DFT results

PW91 predicts that Mg2HgZn2O5 (space group R3m) has a volume of 13.4 Å³/atom.

Experiment gives Au (Fm-3m) a volume of 16.88 Å³/atom (293 K, diffraction). WC predicts that face-centered cubic Au has a volume of 17.1 Å³/atom.

LDA predicts that ordered ZnGa$_{0.5}$Al$_{1.5}$O$_{4}$ (space group Cm) ((010) in-plane biaxial strain of -4.5%) has a lattice constant a of 16.19 Å, a lattice constant b of 3.232 Å, a lattice constant c of 5.071 Å, a density of 5.153 g/cm³, a mean distance to the nearest neighbour of 1.844 Å and a shortest distance from Ga to its first shell of neighbours of 1.811 Å.

r2SCAN+rVV10 predicts that ordered Sn$_{0.625}$Ge$_{0.375}$O (space group Imm2) (+2.25% biaxial strain in (001), no Poisson relaxation) has a mean distance to the nearest neighbour of 2.132 Å, a shortest distance from Ge to its first shell of neighbours of 2.084 Å and a longest distance from Ge to its first shell of neighbours of 2.085 Å.

Measurements on AlF3 (R-3c) at ambient pressure find a band gap of 11.0 eV (approximate value). PBE0@PBE gives alpha-AlF3 (space group R-3c) (at 2 GPa) a calculated smallest direct gap of 11.01 eV.

GGA-PBEsol predicts that TaHfC$_{2}$ (tantalum hafnium carbide) (space group R$\bar{3}$m) (using the TaNbC$_{2}$ cell parameters) has a resistivity times mean free path, ρλ (in the basal plane) of 10.07 10⁻¹⁶ Ω m² and a resistivity times mean free path, ρλ (along c) of 9.003 10⁻¹⁶ Ω m².

WC gives Ga$_{2}$NP (space group P3m1) ((0001) in-plane biaxial strain of -1.5%) a density of states within about 0.2 eV of the Fermi level of 0.088 states/eV per atom.

GGA-PBEsol predicts that P$_{2}$S$_{5}$ (space group Fdd2) has an electron effective mass of 0.62 m_e.